First-principles data

crystal & space group & case & method & result & experiment \\
\hline
CsAlSeS & No. 40 & - & r2SCAN & crystal density 3.080 g/cc; average distance from each atom to its closest neighbor 2.630 Å; unit-cell parameter a 5.950 Å; lattice parameter b 12.79 Å; unit cell dimension c 7.674 Å; mean nearest-neighbour (NN) distance of sulfur for a coordination number of 2 2.256 Å & - \\
zinc-blende aluminium nitride & - & under uniaxial strain of +4.5% in the [001] direction & MS-B86bl & volume per atom 10.8 Å3/atom & unstrained AlN (P63mc): volume 10.43 Å³/atom (diffraction) \\